Calculated properties

DFT-r2SCAN gives Ga3AlBi3As in Pm a density of 6.569 g/cm³, a mean distance to the nearest neighbour of 2.611 Å, a lattice constant a of 7.579 Å, a lattice constant b of 4.374 Å, a lattice constant c of 7.588 Å and a β of the conventional cell of 109.5 °.
mTASK gives K4SeTe in P4/mmm (remark: doubtful) a hole mass (harmonic mean over directions) of 4.516 m_e.
SevenNet-l3i5+D3(BJ) (machine-learned potential) predicts that GaLiSSe in I2_12_12_1 has a transverse speed of sound in a polycrystal of 2.201 km/s and an elastic Debye temperature of 266.0 K.
r2SCAN+D3(BJ)-ATM gives Cd3In2S8Zn2 in F222 a calculated band gap of 1.65 eV.
r2SCAN+D3(BJ) gives 3R-NbSe2 in R3m (+0.5% biaxial strain in the (0001) plane) a strain normal to the (0001) plane of -0.213 %.
BLYP gives Mg4SSe3 in Pm-3m (+1.6% uniaxial strain along [110], other dimensions held) an energy relative to the unstrained cell of 1.979 meV/atom and a uniaxial stress, positive in tension of 1.822 GPa.
DFT (LDA) gives Ca2Hf3O8 in C2/m a volume of 13.5 Å³/atom.
DFT-PBEsol gives AuV in P2_1/m a bulk modulus of 186 GPa.
DFT-HSE06 predicts that F6KLiPd in P312 (using the RbLiPdF6 cell parameters) has a calculated band gap of 4.57 eV.
DD-PBE0 gives Mg3Hf2TiIr3Al3 in Imm2 (+0.75% biaxial strain in the (001) plane) a calculated band gap of 1.27 eV.
DFT-PBEsol predicts that GeSi2 in I4_1/amd has a formation energy of 0.01 eV/atom.
SOGGA11 predicts that Ta3W2Ru in P4/mmm has a calculated band gap of 0.00 eV.
DFT-PBEsol predicts that BiHfNi in F-43m (-1.5% equibiaxial strain in (110)) (remark: without LO-TO splitting) has a highest zone-center phonon frequency of 203 cm-1.
DFT-r2SCAN gives Fe3Pd2 in I4/mmm a volume of 13.3 Å³/atom.
DFT-r2SCAN gives BiO8SbV2 in P2 (+4.5% equibiaxial strain in (100)) a lowest optical phonon at the zone centre (negative if imaginary) of -73.08 cm⁻¹, a mean electronic relative permittivity of 4.022 and a long-wavelength refractive index (mean over directions) of 2.006.
When GaSb (F-43m) is measured, the thermal conductivity is 40 W/(m K) (300 K). When GaSb (cubic, F-43m) is measured, the thermal conductivity is 0.33 W/(cm K) (300 K) and the thermal conductivity is 35 W/(m K) (298 K). PET-OMat-S (machine-learned potential) predicts that GaSb (gallium antimonide) in R-3m has a mean lattice thermal conductivity at 300 K of 13.50 W/(m K), a lattice thermal conductivity across the c axis at 300 K of 13.88 W/(m K), a lattice thermal conductivity along the c axis at 300 K of 12.75 W/(m K) and a mean lattice thermal conductivity at 300 K with a single isotope of each element of 13.65 W/(m K).
rSCAN predicts that AlAsIn2P2 in P3m1 has a calculated band gap of 1.42 eV.
rVV10 gives NbS2Te2W in P3m1 a calculated band gap of 0.00 eV.
DFT-PBEsol gives Al2GaIn2Sb5 in R3m (external pressure of 0.5 GPa) (remark: without LO-TO splitting) a highest zone-center phonon frequency of 317 cm-1.
DFT-PBEsol gives Au2Ge2LaZn in P-3m1 a resistivity times mean free path, ρλ (along c) of 12.26 10⁻¹⁶ Ω m².
DFT-PBEsol gives AgAl2BaSi in I4mm a formation energy of -0.35 eV/atom.
DFT-HSE06 predicts that Lu2NiSi2Zn in Pmm2 (remark: doubtful: it includes the strain energy of another functional's geometry) has a formation energy of -0.70 eV/atom.
PET-MAD-S 1.6 (machine-learned potential) predicts that F6HgPb in R-3 (remark: without LO-TO splitting) has a highest zone-center phonon frequency of 520 cm-1.
r2SCAN+rVV10 gives Ba2CoAuN in P4/mmm (at 1.5 GPa) a volume of 22.5 Å³/atom.
DFT-HSE06 predicts that BaFS2Sc in P4/mmm has a calculated band gap of 2.26 eV.
DFT-PBEsol predicts that Al2VW3 in P4/mmm has a density of states within about 0.2 eV of the Fermi level of 0.716 states/eV per atom, a shear modulus (Hill average) of 69.11 GPa, a Young's modulus (Hill average) of 187.7 GPa, an elastic constant C11 of 250.6 GPa, an elastic constant C12 of 217.7 GPa and an elastic constant C13 of 170.5 GPa.
DFT-PBEsol predicts that Ag2CdCl6Ge in R3 has a static dielectric constant of 18.9.
LC-ωPBE predicts that NaTe in C2/m has a calculated band gap of 5.89 eV.
DFT-r2SCAN predicts that AsO8VY2 in I-4m2 has a mean electron effective mass of 2.16 m_e.
GFN1-xTB (tight binding) predicts that In3Ga2AlN6 in P3m1 has a shear modulus (Hill average) of 35.69 GPa, a Young's modulus (Hill average) of 94.12 GPa, an elastic constant C11 of 134.3 GPa, an elastic constant C12 of 59.81 GPa, an elastic constant C13 of 57.14 GPa and an elastic constant C33 of 164.9 GPa.
In the lab, unstrained ZnS (8H, P63mc) shows a band gap of 3.83 eV. DFT-PBEsol predicts that 8H-zinc sulfide (+1.6% equibiaxial strain in (11-20)) has a calculated smallest direct gap of 1.913 eV.
HISS gives As4Ga2In3Sb in R3m (external pressure of 1.5 GPa) a calculated band gap of 0.00 eV.